Simulation summary

compound, symmetry, system, measured, functional, remark, net spin moment [μB/atom]
cubic GdAlO3, -, -, -, r2SCAN+rVV10, -, 1.40
Li3Co4O4F3, I4/mmm, +2% biaxial strain in the (001) plane, -, LDA, -, 0.85
AlWCo6, P-6m2, -, -, r²SCAN, doubtful, 0.72
Zr3VN4, Pm-3m, +1% biaxial strain in the (001) plane, -, PBE, -, 0.00
orthorhombic Ta2Ni3P4, Cmce, -, -, PBE, -, 0.00
orthorhombic Sr2Mn2O5, Pbam, ferromagnetically ordered, -, WC, -, 0.89
orthorhombic HfNb2TiO8, Cmm2, -, -, LDA, -, 0.00
cubic La2CuVS6, Fm-3m, -, -, PBE, -, 0.07
orthorhombic TiNbCo4, Pmma, -, -, PBEsol, doubtful, 0.23
tetragonal NaEuGa6, P4/mmm, -, -, LDA, -, 0.85
hexagonal FeTe, P63/mmc, -, -, rSCAN, -, 1.17
rhombohedral TiBiFe2O6, R3, "(0001) biaxial strain, ε = +4.5%", -, PBEsol, -, 0.00
orthorhombic Fe2PtNi, Pmm2, "ε_biax = -1.5% in the (010) plane, all other strains zero", -, LDA, -, 1.46
rhombohedral Na2Fe3PdO6, R-3m, -, -, PBE+U, -, 0.33
tetragonal SrMnSO2, P4/mmm, -, -, PBEsol, -, 0.00
MnFeNi2, C2/m, -, -, PBE, not the ground state, 1.35
Co3NiV8, Pm-3m, -, -, revPBE, doubtful, 0.00
rhombohedral Mo3Ru3Co, R3m, -, -, PBEsol, -, 0.11
tetragonal Co2Rh, I4/mcm, -, -, PBEsol, -, 1.34
cubic Ni4TiSiO8, F-43m, -, -, RPBE, -, 0.56
tetragonal TiCoAl2, I4/mmm, -, -, LDA, -, 0.32
cubic Ni3Pd, Fm-3m, -, "Ni0.75Pd0.25 (alloy, Fm-3m): saturation moment per atom = 0.59 μB", PBE, -, 0.53
SrFe2PbO6, P4/mmm, -, -, TPSS, -, 0.69
tetragonal WMn3Zn4, P4/mmm, -, -, PBE, -, 1.15